Computed values

monoclinic K1 Mn2 O4 (P21) by r²SCAN+U => volume 18 Å³/atom
HgTiI3 (P-6c2) by r²SCAN+rVV10 => volume 41 Å³/atom
tetragonal Ge2 La1 Ru2 (I4/mmm) by DFT-r2SCAN => computed band gap 0.0 eV
orthorhombic Al2 Be1 Ge1 O6 (Pmn21) by DFT-r2SCAN => energy of formation -2.8 eV/atom
Heusler TmPd2Pb by DFT-r2SCAN => volume 19 Å³/atom
monoclinic As7 Li1 Rb2 (Cm) by HSEsol => volume 37 Å³/atom
rhombohedral Al4 Co3 Fe2 W1 (R-3m) by DFT-r2SCAN => net moment 0.0 μB/atom
trigonal Ge3 Se1 Te2 (P31m) by r²SCAN+D4 => density 5.11 g/cm³, states at Fermi level 0.045 per eV per atom
monoclinic Ni1 O3 Ti1 (C2) by r²SCAN+U => net moment 0.0 μB/atom; vs experiment: Ni1 O3 Ti1 (R-3): saturation moment per atom 0.446 μB (in a saturating field, 1.5 K, pulsed-field magnetisation)
hexagonal B2 Si1 V2 (P63/mmc), NM calculation by DFT-r2SCAN => density 4.88 g/cm³, cohesive energy 5.81 eV/atom, states at Fermi level 0.971 per eV per atom
Cs2RbCrO4 (P21) by r²SCAN+U (remark: the crystal is unstable) => energy to give off O2 6.86 eV per molecule
cubic Cl3 Mo1 (Pm-3m) by r²SCAN+rVV10 => density 2.94 g/cm³, energy above competing phases 281 meV/atom, cohesive energy 3.47 eV/atom; vs experiment: Cl3 Mo1 (α, C2/m): density 3.74 g/cm³
rhombohedral Ca1 Cl3 Rb1 (R-3c) by an optimally tuned hybrid (PBE-based) => tuned share of exact exchange at short range 50.1 %, spread of the Wannier function that it's tuned on 1.43 Å²
TaI3Br (Cm) by evGW0 => computed band gap 1.9 eV
monoclinic B2 O5 Zn2 (C2), NM calculation by DFT-r2SCAN => density 3.22 g/cm³, cohesive energy 5.36 eV/atom
cubic Cu3 Hf4 La1 O12 (Im-3) by DFT-r2SCAN (remark: the magnetic order is undecided) => largest atomic moment 0.49 μB, magnetisation 0.10 T, size of the spin polarisation at Fermi level 100 %, lead of parallel spins over the best other order 1 meV per magnetic atom
triclinic Ag1 Cl4 Cu1 (P-1) by r²SCAN+rVV10 => largest atomic moment 0.57 μB, magnetisation 0.00 T, lead of parallel spins over the best other order -29 meV per magnetic atom
orthorhombic As1 Hf1 V1 (Pnma) by DFT-r2SCAN => energy of formation -0.9 eV/atom
rhombohedral Mn3 O6 Zn1 (R3) by DFT-r2SCAN (remark: the magnetic order is undecided) => net moment 0.1 μB/atom
orthorhombic C4 Fe1 Mg1 N4 (Cmmm), NM calculation by DFT-r2SCAN => energy of formation 0.1 eV/atom
orthorhombic Co1 Mn3 Si1 (Cmcm) by r²SCAN+rVV10 (remark: the magnetic order is undecided) => net moment 0.4 μB/atom
cubic Mn1 O3 Pb1 (Fd-3m) by r²SCAN+rVV10 => volume 12 Å³/atom
cubic Co7 Cu1 Fe8 (Pm-3m) by DFT-r2SCAN => density 8.35 g/cm³, energy above competing phases 41 meV/atom, cohesive energy 4.80 eV/atom, states at Fermi level 0.32 per eV per atom
Y2SnSe5 (Pbam) by r²SCAN+rVV10 => volume 24 Å³/atom